crystal & space group & system & theory & remark & result & measured \\
\hline
InAgSSe & I2$_{1}$2$_{1}$2$_{1}$, No. 24 & - & HSE06 & - & theoretical band gap 1.22 eV & - \\
Sc$_{2}$TeSeH$_{2}$ & P$\bar{6}$m2, No. 187 & - & PBEsol & - & elastic stiffness c13 46.06 GPa; elastic stiffness c33 189.7 GPa; elastic stiffness c44 80.47 GPa; ν$_{H}$ 0.187; longitudinal wave velocity of the polycrystalline aggregate 5.801 km s⁻¹; speed of sound (shear waves, polycrystal) 3.600 km s⁻¹ & - \\
IrV & I4$_{1}$/amd, No. 141 & - & PBEsol & - & resistivity ρ at 300 K 26.6 μΩ·cm & - \\
K$_{2}$SF$_{6}$ & Fm$\bar{3}$m, No. 225 & - & HSE06 & - & density 2.583 g/cm^3; ⟨d$_{NN}$⟩ 2.088 angstrom; length of lattice vector a 8.324 angstrom; mean distance between the F site and its first-shell neighbors 1.841 angstrom & - \\
ZrPbSc$_{2}$O$_{6}$ & R3, No. 146 & - & HSE06 & - & formation energy from the elements -3.07 eV/atom & - \\
2H-WSe$_{2}$ & P6$_{3}$/mmc, No. 194 & under biaxial strain of +0.75% in the (0001) plane & GFN1-xTB (tight binding) & - & atomic volume 19.1 A^3/atom & unstrained WSe2 (P63/mmc): volume 20.26 Å³/atom (diffraction) \\
AlInB$_{2}$N$_{4}$ & Pm, No. 6 & - & r2SCAN & - & electron band mass 0.37 mₑ & - \\
BiInScO$_{2}$ & I4mm, No. 107 & - & r2SCAN & - & atomic volume 18.3 A^3/atom & - \\
Ga$_{3}$AlFe$_{2}$O$_{8}$ & R$\bar{3}$m, No. 166 & - & MACE-MPA-0 (machine-learned potential) & not the ground state; without LO-TO splitting & highest Γ-point phonon frequency 661 1/cm & - \\
In$_{2}$Zn$_{6}$N & Fm$\bar{3}$m, No. 225 & - & HSE06 & without LO-TO splitting & highest Γ-point phonon frequency 240 1/cm & - \\
Be$_{3}$HgS$_{3}$Te & R3m, No. 160 & - & HISS & - & theoretical band gap 0.00 eV & - \\
AgSeO3 & P2_1/m & - & HSE06 & - & theoretical smallest direct gap 2.521 eV & - \\